{"compound": "AlB3P3As", "space_group": "No. 6", "method": "WC", "calculated largest energy gap near the Fermi level [eV]": 0.206, "calculated HOMO-LUMO energy gap ΔEHL [eV]": 0.206}
{"compound": "Na5H4F", "space_group": "No. 166", "system": "neutral H vacancy (site 2 of 2), 40-atom cell", "method": "DD-r2SCANH", "calculated largest energy gap near the Fermi level [eV]": 2.990, "calculated HOMO-LUMO energy gap ΔEHL [eV]": 2.677, "net μ_spin per cell [μB]": 1, "largest atomic spin magnetic moment [μB]": 0.017}
{"compound": "ScCuSnS3", "space_group": "P21/m", "system": "neutral He interstitial, 36-atom cell", "method": "HSE", "remark": "doubtful: the cells may differ in a second way, such as a distortion that only some of them made, so their differences needn't come from the stated change", "calculated largest energy gap near the Fermi level [eV]": 1.875, "calculated HOMO-LUMO energy gap ΔEHL [eV]": 1.875}
{"compound": "CsK2PdF5", "space_group": "P4/mbm", "system": "neutral Cs-on-K antisite, 36-atom cell", "method": "r2SCANh", "calculated largest energy gap near the Fermi level [eV]": 4.000, "calculated HOMO-LUMO energy gap ΔEHL [eV]": 4.000}
{"compound": "Fr2NaRhF6", "space_group": "No. 225", "method": "SCAN+rVV10", "calculated largest energy gap near the Fermi level [eV]": 2.714, "calculated HOMO-LUMO energy gap ΔEHL [eV]": 2.714}
{"compound": "ordered PbCd3Se2.5Te1.5", "space_group": "No. 1", "system": "neutral Se-on-Pb antisite (next to 4 Se and 1 Te), 32-atom cell", "method": "r²SCAN", "calculated largest energy gap near the Fermi level [eV]": 0.955, "calculated HOMO-LUMO energy gap ΔEHL [eV]": 0.955}
{"compound": "Ba3ZnO4", "space_group": "No. 167", "system": "neutral Ba vacancy, 32-atom cell", "method": "DD-RSH-CAM", "remark": "doubtful", "calculated largest energy gap near the Fermi level [eV]": 2.748}
{"compound": "Hg2Zn5S6Se", "space_group": "P1", "method": "HSE", "calculated largest energy gap near the Fermi level [eV]": 1.777, "calculated HOMO-LUMO energy gap ΔEHL [eV]": 1.777}
{"compound": "Sn4PtS10", "space_group": "No. 164", "system": "P-for-S substitution (site 3 of 5), 1 in 30", "method": "HSE06+D3(BJ)", "remark": "doubtful", "calculated largest energy gap near the Fermi level [eV]": 0.797}
{"compound": "ordered Cd0.25Zn0.75O", "space_group": "No. 121", "system": "Ga-for-Cd substitution, 1 in 4", "experiment": "Cd0.25Zn0.75O (alloy, P63mc): band gap 2.46 eV (film, near-band-edge luminescence)", "method": "HSE", "calculated largest energy gap near the Fermi level [eV]": 1.678, "calculated HOMO-LUMO energy gap ΔEHL [eV]": 0.000}
{"compound": "Ga2AlBN4", "space_group": "No. 111", "method": "HISS+SOC", "calculated largest energy gap near the Fermi level [eV]": 5.164, "calculated HOMO-LUMO energy gap ΔEHL [eV]": 5.164}
{"compound": "ordered TlCl0.6Br0.4", "space_group": "No. 12", "system": "O-for-Cl substitution (6-fold site), 16.7% O", "method": "HSE12", "remark": "doubtful", "calculated largest energy gap near the Fermi level [eV]": 1.656}
{"compound": "orthorhombic LaTaO4", "system": "Cu-for-Ta substitution, 1 in 4", "method": "GW (G0W0@r2SCAN)", "calculated largest energy gap near the Fermi level [eV]": 3.037, "calculated HOMO-LUMO energy gap ΔEHL [eV]": 1.288}
{"compound": "Ba2ZnO3", "space_group": "C2/c", "system": "Au substituting for Zn, 1 in 4", "method": "r2SCANh", "calculated largest energy gap near the Fermi level [eV]": 2.441, "calculated HOMO-LUMO energy gap ΔEHL [eV]": 1.452, "net μ_spin per cell [μB]": 1, "largest atomic spin magnetic moment [μB]": 0.357}
{"compound": "Zr3GeO8", "space_group": "No. 121", "method": "r2SCANh", "calculated largest energy gap near the Fermi level [eV]": 5.517, "calculated HOMO-LUMO energy gap ΔEHL [eV]": 5.517}
{"compound": "LiTiNO", "space_group": "No. 59", "method": "DD-r2SCANH", "calculated largest energy gap near the Fermi level [eV]": 2.313, "calculated HOMO-LUMO energy gap ΔEHL [eV]": 2.313}